Computed values

Within DFT-PBE, Mg2Hg2S3Se [No. 156] is found to have a mean atomic volume of 25.9 Å³ per atom. CrZn3ScO6 [No. 160] was studied in PBE+U, where its mean atomic volume equals 12.1 Å³ per atom. Pd3Rb2Se4 [No. 70] ((001) biaxial strain, ε = -0.75%) was studied in MACE-MPA-0+D3(BJ) (machine-learned potential), where its mean atomic volume equals 25.8 Å³ per atom. Within GFN1-xTB (tight binding), 4H-silicon carbide [No. 186] ((0001) biaxial strain, ε = +0.75%) is found to have a mean atomic volume of 11.4 Å³ per atom. Measurements on unstrained SiC (R3m) find a volume of 10.35 Å³/atom (diffraction). Hg2PbSTe2 [No. 156] was studied in DFT (LDA), where its mean atomic volume equals 33.1 Å³ per atom. Within PET-MAD-S 1.6+D3(BJ) (machine-learned potential), HgLiP [No. 216] ((111) biaxial strain, ε = +3%) is found to have a mean atomic volume of 19.4 Å³ per atom. Within DFT-PBE, CrB-type YSi [Cmcm] is found to have a mean atomic volume of 21.7 Å³ per atom. AgRbF3 [No. 221] (initial space group Cmmm) was studied in SevenNet-0 (machine-learned potential), where its mean atomic volume equals 17.4 Å³ per atom. Experiment gives AgRbF3 (I4/mcm) a volume of 16.94 Å³/atom (diffraction). CuPt-ordered GaInAs2 (ε_[0001] = +0.5%, uniaxial) was studied in SevenNet-0+D3(BJ) (machine-learned potential), where its mean atomic volume equals 25.8 Å³ per atom. MgSrO2 [No. 123] was studied in AM05, where its mean atomic volume equals 14.0 Å³ per atom. Al3As2Sb [No. 20] was studied in DFT-r2SCAN, where its mean atomic volume equals 24.9 Å³ per atom. Within DFT-PBE, ZnHgSeTe [R3m] (-3% biaxial strain in the (10-10) plane) is found to have a mean atomic volume of 29.4 Å³ per atom. Within DFT-PBEsol, yttrium orthoaluminate [No. 167] (at 4 GPa) is found to have a mean atomic volume of 9.9 Å³ per atom. Measurements on YAlO3 (P63/mmc) at ambient pressure find a volume of 12.34 Å³/atom (diffraction). Within DFT (LDA), Y2Sc4InN7 [Cm] (-0.75% uniaxial strain along [100]) is found to have a mean atomic volume of 12.0 Å³ per atom. Within DFT-PBEsol, Al2NiNb [No. 119] is found to have a mean atomic volume of 14.4 Å³ per atom. Within DFT-PBEsol, RuPdGe2 [Pmc21] is found to have a mean atomic volume of 15.0 Å³ per atom. HfTi3O8 [Immm] (+1.2% biaxial strain in the (001) plane) was studied in DFT-PBE, where its mean atomic volume equals 11.4 Å³ per atom. Within DFT-PBEsol, Hg3Cd2ZnS3Te3 [No. 8] is found to have a mean atomic volume of 28.5 Å³ per atom. Within PET-OMat-S (machine-learned potential), CaB2PtO6 [No. 148] is found to have a mean atomic volume of 11.0 Å³ per atom. Within PET-MAD-S 1.6+D3(BJ) (machine-learned potential), Cd5S3Se2 [R3m] is found to have a mean atomic volume of 26.3 Å³ per atom. Pb4S2SeTe [No. 65] (ε_[010] = -1%, uniaxial) was studied in PET-OMat-S (machine-learned potential), where its mean atomic volume equals 29.8 Å³ per atom. Within DFT-r2SCAN, Ca3SiS [P3m1] is found to have a mean atomic volume of 28.5 Å³ per atom. HfSi3C4 [No. 156] (at 1.5 GPa) was studied in GFN1-xTB (tight binding), where its mean atomic volume equals 12.4 Å³ per atom. HfGeN2 [No. 12] was studied in DFT-PBE, where its mean atomic volume equals 12.8 Å³ per atom.